Calculated properties

Crystal  Symmetry  Theory  Result  observed
triclinic Be1 Cu3 I5  P1  r²SCAN+rVV10  atomic volume 28.7 A^3/atom  -
greigite (triiron tetrasulfide)  -  r²SCAN+rVV10  net spin moment 0.57 μ_B/atom  saturation moment per atom 0.4843 μB (powder, 10 K, magnetometry)